Q: What does r²SCAN+U+rVV10 give for CsCrCl3 (C2/c) (remark: without LO-TO splitting)?
A: The top zone-centre optical mode is 318 1/cm.

Task: estimate the r²SCAN+U result for NiTi<sub>2</sub>(PO<sub>4</sub>)<sub>3</sub> (R-3c) (remark: has imaginary modes; without LO-TO splitting).
Answer: top zone-centre optical mode 1080 1/cm

Q: What does r2SCAN give for CuAuF6 (P21/c) (remark: without LO-TO splitting)?
A: The top zone-centre optical mode is 526 1/cm.

Task: estimate the r2SCAN result for Zn<sub>3</sub>GeF<sub>8</sub> (Cm) (remark: has imaginary modes; without LO-TO splitting).
Answer: top zone-centre optical mode 579 1/cm

Q: What does r2SCAN give for Sr<sub>2</sub>ZnScO<sub>5</sub> (Cmc2<sub>1</sub>) (remark: without LO-TO splitting)?
A: The top zone-centre optical mode is 533 1/cm.

Task: estimate the r2SCAN result for Sr<sub>3</sub>IrO<sub>6</sub> (R-3) (remark: without LO-TO splitting).
Answer: top zone-centre optical mode 703 1/cm

Task: estimate the r²SCAN+U result for MnAl2O4 spinel (Fd-3m) (remark: without LO-TO splitting).
Answer: top zone-centre optical mode 780 1/cm
Measurements on it find a highest zone-centre phonon of 775 cm⁻¹ (single crystal, Raman).

Q: What does r²SCAN+U give for SrZnVF<sub>6</sub> (P312) (remark: without LO-TO splitting)?
A: The top zone-centre optical mode is 443 1/cm.

Task: estimate the r²SCAN+U result for MnCrO<sub>4</sub> (Cmcm) (remark: without LO-TO splitting).
Answer: top zone-centre optical mode 948 1/cm

Task: estimate the r²SCAN+U result for ErCu3Fe4O12 (Im-3) (remark: without LO-TO splitting).
Answer: top zone-centre optical mode 613 1/cm

Task: estimate the r2SCAN result for NbMnP (Pnma) (remark: without LO-TO splitting).
Answer: top zone-centre optical mode 400 1/cm

Task: estimate the r²SCAN+rVV10 result for Ba<sub>2</sub>GaSbO (P2<sub>1</sub>/m) (remark: without LO-TO splitting).
Answer: top zone-centre optical mode 479 1/cm

Q: What does r2SCAN give for Pd<sub>2</sub>OF<sub>2</sub> (I4<sub>1</sub>/amd) (remark: without LO-TO splitting)?
A: The top zone-centre optical mode is 695 1/cm.

Q: What does r²SCAN+U give for 12R-Ba4CeMn3O12 (remark: without LO-TO splitting)?
A: The top zone-centre optical mode is 767 1/cm.

Q: What does r2SCAN give for RbTlO<sub>2</sub> (R-3m) (remark: without LO-TO splitting)?
A: The top zone-centre optical mode is 425 1/cm.

Task: estimate the r2SCAN result for NaZnHP<sub>2</sub>O<sub>7</sub> (P-1) (remark: without LO-TO splitting).
Answer: top zone-centre optical mode 2202 1/cm

Q: What does r²SCAN+rVV10 give for Ba<sub>3</sub>InSe<sub>4</sub>Br (I4/mcm) (remark: without LO-TO splitting)?
A: The top zone-centre optical mode is 239 1/cm.

Task: estimate the r²SCAN+rVV10 result for C6H12MnN8O4 (P-1) (remark: without LO-TO splitting).
Answer: top zone-centre optical mode 3295 1/cm

Q: What does r²SCAN+rVV10 give for DySBr (Pmmn) (remark: without LO-TO splitting)?
A: The top zone-centre optical mode is 312 1/cm.

Q: What does r²SCAN+rVV10 give for La4N2Te2Se (C2/m) (remark: without LO-TO splitting)?
A: The top zone-centre optical mode is 547 1/cm.

Task: estimate the r²SCAN+rVV10 result for ordered GeTe<sub>0.8</sub>Se<sub>0.2</sub> (I4/mmm) (remark: has imaginary modes; without LO-TO splitting).
Answer: top zone-centre optical mode 159 1/cm

Q: What does r2SCAN give for Tl3(CO3)F (P63/m) (remark: has imaginary modes; without LO-TO splitting)?
A: The top zone-centre optical mode is 1378 1/cm.

Q: What does r2SCAN give for MgSi<sub>23</sub> (Pm-3n) (remark: without LO-TO splitting)?
A: The top zone-centre optical mode is 480 1/cm.

Task: estimate the r2SCAN result for Sr<sub>2</sub>CuInO<sub>3</sub>S (P4/nmm) (remark: has imaginary modes; without LO-TO splitting).
Answer: top zone-centre optical mode 656 1/cm

Task: estimate the r2SCAN result for SrTe<sub>2</sub>O<sub>6</sub> (P312) (remark: has imaginary modes; without LO-TO splitting).
Answer: top zone-centre optical mode 663 1/cm

Task: estimate the r²SCAN+rVV10 result for Sn2SiS4 (P21/c) (remark: without LO-TO splitting).
Answer: top zone-centre optical mode 553 1/cm

Task: estimate the r²SCAN+U result for mullite-type YMn2O5 (remark: without LO-TO splitting).
Answer: top zone-centre optical mode 704 1/cm

Q: What does r²SCAN+U+rVV10 give for CrRhBr6 (C2) (remark: without LO-TO splitting)?
A: The top zone-centre optical mode is 285 1/cm.

Task: estimate the r2SCAN result for Sr<sub>2</sub>GeO<sub>4</sub> (P2<sub>1</sub>/c) (remark: without LO-TO splitting).
Answer: top zone-centre optical mode 800 1/cm

Task: estimate the r2SCAN result for Ni<sub>2</sub>PtSi<sub>4</sub> (R-3m) (remark: without LO-TO splitting).
Answer: top zone-centre optical mode 386 1/cm

Task: estimate the r²SCAN+U result for CrMoO<sub>4</sub>F (P4/nmm) (remark: has imaginary modes; without LO-TO splitting).
Answer: top zone-centre optical mode 974 1/cm

Task: estimate the r2SCAN result for AuCrSnSe<sub>3</sub> (Cmcm) (remark: without LO-TO splitting).
Answer: top zone-centre optical mode 258 1/cm